{"formula": "Fe2MnNi3B6", "sg": "No. 38", "xc": "SevenNet-0 (machine-learned potential)", "bulk modulus [GPa]": 219}
{"formula": "YInAlN3", "sg": "No. 156", "xc": "PET-OMat-S (machine-learned potential)", "bulk modulus [GPa]": 171}
{"formula": "IrCoNiAl3", "sg": "No. 156", "xc": "PET-OMat-S (machine-learned potential)", "bulk modulus [GPa]": 178}
{"formula": "Ca2ZrTiO6", "sg": "No. 99", "xc": "rigid-ion Morse (force field)", "remark": "doubtful: it relaxed to a cell whose proportions differ from the given one's by over 8%", "bulk modulus [GPa]": 181}
{"formula": "ZrTi2N2O", "sg": "No. 107", "xc": "DFT-PBEsol", "bulk modulus [GPa]": 255}
{"formula": "Ta3V8W", "sg": "No. 160", "xc": "PET-OMat-S (machine-learned potential)", "bulk modulus [GPa]": 199}
{"formula": "Co3O4", "sg": "Fd-3m", "xc": "PET-OMat-S (machine-learned potential)", "bulk modulus [GPa]": 192, "experiment": "bulk modulus = 190 GPa"}
{"formula": "Hf4CrN5", "sg": "No. 87", "xc": "MACE-MPA-0 (machine-learned potential)", "bulk modulus [GPa]": 233}
{"formula": "CdSe", "sg": "Fm-3m", "xc": "PET-OMat-S (machine-learned potential)", "bulk modulus [GPa]": 62, "experiment": "bulk modulus = 74 GPa (6-coordinate, high-pressure phase)"}
{"formula": "YCd4BiO4", "sg": "No. 123", "xc": "DFT-PBE", "bulk modulus [GPa]": 69}
{"formula": "FeCoNi2", "sg": "No. 25", "xc": "PET-OMat-S (machine-learned potential)", "bulk modulus [GPa]": 170}
{"formula": "BaIn2Al2", "sg": "No. 44", "xc": "PET-OMat-S (machine-learned potential)", "bulk modulus [GPa]": 42}
{"formula": "MoSiC2", "sg": "No. 156", "xc": "PET-OMat-S (machine-learned potential)", "bulk modulus [GPa]": 209}
{"formula": "Hg2SnF6", "sg": "No. 162", "xc": "DFT-PBE", "bulk modulus [GPa]": 52}
{"formula": "Li6FePb2", "sg": "P-62m", "xc": "MACE-MPA-0 (machine-learned potential)", "bulk modulus [GPa]": 25}
{"formula": "Na3PS2Se2", "sg": "Fmm2", "xc": "DFT-r2SCAN", "bulk modulus [GPa]": 24}